How well do first-principles methods describe K3Mo2Cl9 (P63/m)?

Volume. Calculations give 25.41 Å³/atom with r2SCAN+rVV10 and 26.49 Å³/atom with r2SCAN+U+rVV10. In the lab it is 25.91 Å³/atom (diffraction).